First-principles data

Q: What does r2SCAN+U give for VF$_{3}$ (R$\bar{3}$c)?
A: The formation energy is -3.19 eV atom⁻¹.
In experiments on it, the formation enthalpy is -1297 kJ/mol, or -3.3606 eV/atom (298.15 K).

Q: What does r2SCAN+rVV10 give for InV4Te8 (C2/m)?
A: The formation energy is -0.49 eV atom⁻¹.

Q: What does r2SCAN+rVV10 give for AlO(OH) (Cmc2$_{1}$)?
A: The formation energy is -2.54 eV atom⁻¹.
Experimentally, it has a formation enthalpy of -995.3 kJ/mol (powder, high-temperature oxide-melt calorimetry).

Task: estimate the r2SCAN+U result for AlVO3 (R3c).
Answer: formation energy -2.92 eV atom⁻¹